DFT results

formula; space group; case; experiment; method; remark; result
double perovskite BiNaCs2I6; -; -; -; DFT (PBE); -; net spin moment 0.00 μB/atom
Mn3Na2Cl8; R-3m; -; -; r²SCAN+rVV10; -; ΔH_f -1.81 eV/atom
GaZn2CuPoTe3; Pmn21; -; -; r2SCAN meta-GGA; -; "density 6.19 g/cm³; energy relative to competing phases 29 meV per atom; atomisation energy per atom 2.71 eV/atom"
Sn2Ga4Mn6Ca; Amm2; -; -; r2SCAN meta-GGA; -; "max. atomic moment 3.57 Bohr magnetons; saturation magnetization 0.00 T; abs((N_↑ − N_↓)/(N_↑ + N_↓)) at E_F 0.0 %; magnetic energy difference ΔE = E_other − E_FM (lowest-energy other order) -90 meV per magnetic atom"
Al2SiO2N2; P21/m; -; -; DFT (PBE); -; ΔH_f -1.98 eV/atom
CuGaGe2N4; Pc; -; -; HSE06 hybrid DFT; -; calculated energy gap 1.99 eV
PdMnY; Imma; -; -; r2SCAN meta-GGA; -; net spin moment 0.00 μB/atom
inverse spinel In2MgS4; Imma; -; -; a fit to the RPA's screening (on r²SCAN's bands); -; screening parameter μ 1.25 Å⁻¹
Mn2OSe; I-42d; -; -; r2SCAN meta-GGA; -; calculated smallest valence-to-conduction band separation at the same k-point 1.75 eV
GdKSiTe4; Pnma; -; -; r2SCAN meta-GGA; -; net spin moment 0.00 μB/atom
CaCN2; R-3m; -; density 2.29 g/cm³ (trigonal, 293 K); DFT (PBE); -; "density 2.24 g/cm³; energy relative to competing phases -405 meV per atom; atomisation energy per atom 5.96 eV/atom"
Fe3NiLi2F12; Cmm2; -; -; r²SCAN+U; -; volume 11.1 Å³ per atom
FeNi2SbO6; R3; -; -; HSE06 hybrid DFT; -; "calculated smallest valence-to-conduction band separation at the same k-point 3.53 eV; density 6.20 g/cm³"
RbB2O3F; P3; -; -; r2SCAN meta-GGA; -; "modulus of rigidity (G) 31 GPa; modulus of elasticity in tension 77 GPa"
AlCuNiMn; F-43m; -; -; r2SCAN meta-GGA; -; "density 6.84 g/cm³; energy relative to competing phases 29 meV per atom; atomisation energy per atom 4.19 eV/atom; DOS at the Fermi level 0.43 per eV per atom"
NbNiSr2O6; I4/mcm; -; -; r2SCAN meta-GGA; -; volume 12.0 Å³ per atom
Sr2TeBr2; P-3m1; -; -; HSE06 hybrid DFT; -; calculated energy gap 3.75 eV
CaSc2ThO6; P21/m; -; -; r2SCAN meta-GGA; -; ΔH_f -3.79 eV/atom
CrSiTe3; R-3; -; saturation moment per atom 0.572 μB (single crystal, 2 K, SQUID magnetometry); r2SCAN meta-GGA; the magnetic order is undecided; net spin moment 0.60 μB/atom
SnCl4; P21/c; -; -; r²SCAN+rVV10; -; volume 29.8 Å³ per atom
ZrPbS3; Pnma; -; -; HSE06 hybrid DFT; -; calculated energy gap 2.02 eV
YAuZn; Imm2; -; -; r2SCAN meta-GGA; -; "density 9.47 g/cm³; energy relative to competing phases 21 meV per atom; atomisation energy per atom 3.73 eV/atom; DOS at the Fermi level 0.70 per eV per atom"
Ag6LuNaO8; Pm-3; -; -; r2SCAN meta-GGA; -; mass loss as O2 in the first decomposition step 1.6 %
W4LaCaSi4C2; P4/mmm; spin-restricted; -; r2SCAN meta-GGA; -; "density 9.01 g/cm³; atomisation energy per atom 6.32 eV/atom; DOS at the Fermi level 0.31 per eV per atom"